Simulation summary

K3NiO2 (space group P42/mnm) by r2SCAN meta-GGA -> lattice constant a 6.061 Å, lattice constant c 6.887 Å, density 2.730 g/cm³, mean distance to the nearest neighbour 2.225 Å
TiSn₃SSe₇ (space group P3m1, no. 156), under 3 GPa by r2SCAN+D3(BJ) -> lattice constant a 3.699 Å, lattice constant c 23.29 Å, density 5.950 g/cm³, mean distance to the nearest neighbour 2.629 Å, shortest distance from Sn to its first shell of neighbours 2.576 Å, longest distance from Sn to its first shell of neighbours 2.669 Å
Cd4S3Se (space group P3m1) by DFT (PBEsol) -> lattice constant a 4.175 Å, lattice constant c 13.61 Å, density 5.048 g/cm³, mean distance to the nearest neighbour 2.542 Å
Pt₄CuZn₃ (space group I4/mmm, no. 139), ε_biax = +1.5% in the (110) plane by r2SCAN meta-GGA -> lattice constant a 4.022 Å, lattice constant c 14.11 Å, density 15.14 g/cm³, mean distance to the nearest neighbour 2.672 Å, shortest distance from Pt to its first shell of neighbours 2.671 Å, longest distance from Pt to its first shell of neighbours 2.882 Å
Zr3S2Se2Te2 (space group P-3m1), +2% biaxial strain in the (0001) plane by r2SCAN+D3(BJ) -> lattice constant a 3.884 Å, lattice constant c 18.66 Å, density 5.115 g/cm³, mean distance to the nearest neighbour 2.695 Å, shortest distance from S to its first shell of neighbours 2.569 Å, longest distance from S to its first shell of neighbours 2.569 Å
MoO3 (space group Cmcm) by r2SCAN+rVV10 -> lattice constant a 3.749 Å, lattice constant b 13.96 Å, lattice constant c 3.733 Å, density 4.893 g/cm³, mean distance to the nearest neighbour 1.793 Å, shortest distance from Mo to its first shell of neighbours 1.669 Å [observed: MoO3 (Pnma): density 4.7 g/cm³ (given as relative density)]
PdPt₂Si₄ (space group R-3m, no. 166), ε_biax = -0.8% in the (0001) plane by r2SCAN meta-GGA -> lattice constant a 3.825 Å, lattice constant c 26.10 Å, density 9.172 g/cm³, mean distance to the nearest neighbour 2.474 Å, shortest distance from Si to its first shell of neighbours 2.396 Å, longest distance from Si to its first shell of neighbours 2.680 Å
γ-Nb₄N₃ (space group I4/mmm, no. 139) by r2SCAN meta-GGA -> lattice constant a 4.395 Å, lattice constant c 8.615 Å, density 8.256 g/cm³, mean distance to the nearest neighbour 2.173 Å [observed: a = 4.386, c = 8.683 Å (γ); NbN0.75 (alloy, tetragonal, I4/mmm): density 8.32 g/cm³ (300 K, 42.9 at.% N)]
Hf₂Ge (space group I4/mcm, no. 140), +1.5% axial strain in the [001] direction by r2SCAN meta-GGA -> lattice constant a 6.576 Å, lattice constant c 5.373 Å, density 12.28 g/cm³, mean distance to the nearest neighbour 2.779 Å, shortest distance from Ge to its first shell of neighbours 2.687 Å, longest distance from Ge to its first shell of neighbours 2.825 Å [observed: unstrained Hf2Ge (I4/mcm): a = 6.596, c = 5.291 Å (polycrystal, X-ray powder diffraction)]
TiVO₄ (space group P2₁2₁2₁, no. 19) by DFT (PBEsol) -> lattice constant a 5.082 Å, lattice constant b 5.377 Å, lattice constant c 9.018 Å, density 4.389 g/cm³, mean distance to the nearest neighbour 1.841 Å
RhCo₃Ni₂Ga₆ (space group I4/mmm, no. 139) by r2SCAN meta-GGA -> lattice constant a 4.097 Å, lattice constant c 17.47 Å, density 9.236 g/cm³, mean distance to the nearest neighbour 2.506 Å, shortest distance from Co to its first shell of neighbours 2.499 Å, longest distance from Co to its first shell of neighbours 2.538 Å
VMoNi4 (space group Pmmn) by r2SCAN meta-GGA -> lattice constant a 3.603 Å, lattice constant b 7.579 Å, lattice constant c 5.078 Å, density 9.140 g/cm³, mean distance to the nearest neighbour 2.507 Å